Computed values

With HSE, we obtain for PdAu₁₇In₉ (I4mm, tetragonal) a N(E) within ~0.4 eV of E_F of 0.286 states/eV per atom.
Calculations on Hf substituting for Ga (site 1 of 2) in GaSe (P-6m2) (1 in 16) with rVV10 (remark: doubtful) yield a total spin moment per cell of 0.110 μB and a largest single-site spin moment (m_max) of 0.037 μB.
Calculations on ordered Sc₀.₅In₀.₅N (P1, triclinic) with r²SCAN yield a cell length a of 3.555 Å, a unit-cell edge length b of 5.506 Å and a unit-cell parameter c of 9.373 Å.
With AM05, we obtain for the (110) surface of SrSnO3 (Cmcm) (6.1 Å film) an IP of 5.12 eV. In experiments on SrSnO3 (Pnma), the ionisation energy is 7.923 eV (film, 11 nm, in situ UPS).